Computed values

Ca4N2ClI in R-3m, -2.4% biaxial strain in the (11-20) plane by HSE06 => lowest zone-center optical phonon frequency (negative if imaginary) 68.39 cm⁻¹
tetragonal Zn$_{3}$S$_{2}$Te in I$\bar{4}$m2, uniaxially strained by -0.5% along [001] by PET-OMat-S (machine-learned potential) => V/N 23 A^3/atom
monoclinic FePTe in P2$_{1}$/c by HSE06 => lowest zone-center optical phonon frequency (negative if imaginary) 119.0 cm⁻¹
tetragonal potassium aluminum selenide KAlSe$_{2}$ in I4/mcm by optB88-vdW => V/N 26 A^3/atom
hexagonal Nb$_{4}$GeSiN$_{2}$ in P$\bar{6}$m2 by SCAN => DOS within ~0.2 eV of E$_{F}$ 0.454 states/eV per atom
monoclinic SnFBr in C2/m, under 2 GPa by rVV10 => lowest zone-center optical phonon frequency (negative if imaginary) 15.19 cm⁻¹
rhombohedral silver sodium bismuth bromide AgNa$_{2}$BiBr$_{6}$ in R3, fixed KNa$_{2}$BiBr$_{6}$ cell by HSE06 => theoretical band gap 3.2 eV
tetragonal LiCdPTe$_{4}$ in I$\bar{4}$, uniaxially strained by -1.6% along [110] by r2SCAN => V/N 34 A^3/atom
hexagonal strontium copper antimonide SrCuSb in P$\bar{6}$m2 by LDA => DOS within ~0.2 eV of E$_{F}$ 0.280 states/eV per atom, average v$_{F}$ 3.840 10⁵ m/s, VRH shear modulus G 36.61 GPa, E$_{Hill}$ 91.44 GPa, elastic tensor component C$_{11}$ 135.3 GPa, elastic tensor component C$_{12}$ 54.53 GPa; vs measured: SrCuSb (P63/mmc): shear modulus = 35 GPa (polycrystal, 99% dense, 295 K, sing-around ultrasonics), Young's modulus = 85 GPa (polycrystal, 99% dense, 295 K, sing-around ultrasonics)
cubic ordered Hf$_{0.75}$Zr$_{0.25}$O$_{2}$ in P$\bar{4}$3m by PBEsol (remark: without LO-TO splitting) => highest-frequency Γ mode without LO–TO splitting 720 cm⁻¹
tetragonal barium iridium oxide Ba$_{2}$IrO$_{4}$ in I4/mmm, uniaxially strained by -1% along [110] by HSE06 => DOS within ~0.2 eV of E$_{F}$ 0.390 states/eV per atom, total energy per atom referenced to zero strain 0.896 meV/atom, σ (uniaxial, tension positive) -1.863 GPa
tetragonal platinum silicide Pt$_{2}$Si in I4/mmm, -2.4% (100) biaxial strain by PET-OMAD-S (machine-learned potential) (remark: without LO-TO splitting) => highest-frequency Γ mode without LO–TO splitting 378 cm⁻¹
LaPt2Sn2 in I4/mmm by r2SCAN+SOC (remark: doubtful: it includes the strain energy of another functional's geometry) => E$_{f}$ -0.9 eV per atom
In2Te5 in I4/m, -4.5% biaxial strain in the (001) plane by PBEsol => lowest zone-center optical phonon frequency (negative if imaginary) 33.77 cm⁻¹
orthorhombic barium zirconium sulfide BaZrS$_{3}$ in Cmmm by r2SCAN+SOC (remark: doubtful) => directionally averaged hole effective mass (harmonic mean) 0.681 m_0
orthorhombic BaAg$_{2}$SiS$_{4}$ in I222 by HSE06 (remark: doubtful) => E$_{f}$ -1.0 eV per atom
KRbTeSe in P3m1 by PBEsol => V/N 39 A^3/atom
rhombohedral cesium rubidium magnesium hydride Cs$_{2}$RbMg$_{3}$H$_{9}$ in R$\bar{3}$m by vdW-DF2 => E$_{f}$ -0.4 eV per atom
GeSiO4 in I41md, -2% uniaxial strain along [110] by PET-OMat-S+D3(BJ) (machine-learned potential) => total energy per atom referenced to zero strain 2.368 meV/atom, σ (uniaxial, tension positive) -4.672 GPa
rhombohedral strontium titanium nitride SrTiN$_{2}$ in R$\bar{3}$m by HSE06 => theoretical band gap 0.6 eV; vs measured: SrTiN2 (P4/nmm): band gap = 1.63 eV (polycrystal, optical absorption edge)
rhombohedral intermetallic Sr$_{2}$PdCu in R3m by WC => V/N 30 A^3/atom
tetragonal titanium silver nickel boride Ti$_{2}$Ag$_{4}$Ni$_{2}$B in I4/mmm by SevenNet-l3i5 (machine-learned potential) => V/N 15 A^3/atom
monoclinic intermetallic Nb$_{3}$Mo in C2/m by PET-OMAD-S (machine-learned potential) => V/N 17 A^3/atom
tetragonal ordered MgIn$_{0.75}$Ga$_{0.25}$ in P4/mmm by PBEsol => DOS within ~0.2 eV of E$_{F}$ 0.368 states/eV per atom